Calculated properties

crystal; space group; system; functional; remark; result; lab value
NdYV8B2; P6/mmm; -; DFT-PBE; -; formation enthalpy 0.0 eV/atom; -
PbBi2SnO6 (lead bismuth tin oxide); #123; under 1.5 GPa; DFT-PBE; -; density of states within about 0.2 eV of the Fermi energy 0.153 states/eV per atom; -
CsAgGe2Cl6; P4/mmm; -; MACE-MPA-0 (machine-learned potential); -; mean atomic volume 28 Å³/atom; -
CuAlO2; P3m1; -; DFT-PBEsol; doubtful; density of states within about 0.2 eV of the Fermi energy 0.237 states/eV per atom; -
NaAgTe; P4/nmm; -; DFT-r2SCAN; -; CBM effective mass 0.13 mₑ; -
B2 CsF; -; -; PBE+D3(BJ); -; mean atomic volume 24 Å³/atom; CsF (Fm-3m): volume = 27.11 Å³/atom (diffraction)
BeCl2; P-3m1; +1.6% uniaxial strain along [1-100]; HSE06@PBE; -; calculated Eg^dir 7.663 eV; -
ordered Ga3.5Al0.5NP3; #160; -; MACE-MPA-0 (machine-learned potential); -; c44 39.50 GPa; -
Pb2ZrSnO6 (lead zirconium tin oxide); #99; -; DFT-PBEsol; -; calculated band gap 2.3 eV; -
FeSi-type RuSi; -; +1.5% biaxial (001) strain at constant perpendicular cell length; DFT-PBEsol; -; "E_strain 8.719 meV per atom; mean in-plane stress σ∥ (positive = tensile) 6.931 GPa"; -
TiMoC (titanium molybdenum carbide); #160; -; SCAN; -; "density of states within about 0.2 eV of the Fermi energy 0.684 states/eV per atom; mean magnitude of the group velocity on the Fermi surface 2.630 10⁵ m/s"; -
Al3As2P; #156; -; TPSS; -; calculated Eg^dir 2.453 eV; -
ordered AlP0.2As0.6Sb0.2; #44; +2.4% equibiaxial strain in (001); DFT-PBE; -; calculated Eg^dir 1.085 eV; -
zinc-blende CdS; -; uniaxial strain ε = +1.5% along [111]; PET-OMat-S (machine-learned potential); -; lowest zone-center optical phonon frequency (negative if imaginary) 212.7 1/cm; -
CoCu3; Cmmm; -; PET-OMat-S (machine-learned potential); -; lowest zone-center optical phonon frequency (negative if imaginary) 117.8 1/cm; -
ordered ZnS0.5Se0.5; #156; -; DFT-PBE; -; "ρ 4.587 g/cm3; mean NN distance 2.391 Å; a 3.948 Å; lattice parameter c 6.485 Å; average distance from the Zn site to its 4 nearest neighbors 2.423 Å"; -
Zr6GaAl5 intermetallic; #12; fixed Ti6GaAl5 cell; DFT-PBEsol; -; density of states within about 0.4 eV of the Fermi energy 0.646 states/eV per atom; -
ordered Ge0.5Sn0.5Cl2; -; nanosheet; DFT-PBE; -; electron affinity (EA) 4.5 eV; -
Zn3PBi; #25; -; DFT-PBEsol; -; density of states within about 0.2 eV of the Fermi energy 0.248 states/eV per atom; -
W6Mo intermetallic; #148; +3% equibiaxial strain in (0001); DFT-PBE; -; calculated band gap 0.0 eV; -
Al2B2N3As; #160; -; DFT (LDA); -; calculated band gap 0.0 eV; -
Na4MnF7 (sodium manganese fluoride); #119; -; PBE+U; -; formation enthalpy -2.9 eV/atom; -
GaS (gallium sulfide); -; nanosheet, uniaxial strain εyy = +6%, y in-plane and ⊥ shortest lattice vector; PBE0@PBE; -; calculated band gap 3.3 eV; -
ordered Ba0.5Ca0.5HfO3; #123; -; MACE-MPA-0 (machine-learned potential); -; mean atomic volume 14 Å³/atom; -
MoSSe; #164; -3% equibiaxial strain in (0001); GFN1-xTB (tight binding); doubtful: it relaxed to a cell whose proportions differ from the given one's by over 8%; "E_strain 19.06 meV per atom; mean in-plane stress σ∥ (positive = tensile) -5.589 GPa"; -
YScInN3 (yttrium scandium indium nitride); #156; -; DFT-PBE; doubtful; hole effective mass (harmonic mean over directions) 0.418 mₑ; -
ordered AlTe0.25Se0.25S0.5; #156; P3m1-ordered, unlike-pair fraction 25%; HSE06@PBE; -; calculated band gap 1.0 eV; -
Nb2CN; #25; -2% equibiaxial strain in (100); SevenNet-l3i5 (machine-learned potential); -; mean atomic volume 11 Å³/atom; -
h-BN; P63/mmc; +2% uniaxial strain along [1-100]; GFN1-xTB (tight binding); doubtful; hole effective mass (harmonic mean over directions) 1.270 mₑ; -
AlB5N6; R3; -; DFT-PBEsol; -; CBM effective mass 0.45 mₑ; -
AuCrS2 (gold chromium sulfide); #166; -; DFT-PBE; not the ground state; "mean magnitude of the group velocity on the Fermi surface 2.793 10⁵ m/s; maximum local spin moment 2.906 μ_B"; -
ordered CuIn0.5Al0.5O2; #12; -; DFT-PBE; doubtful; hole effective mass (harmonic mean over directions) 2.951 mₑ; -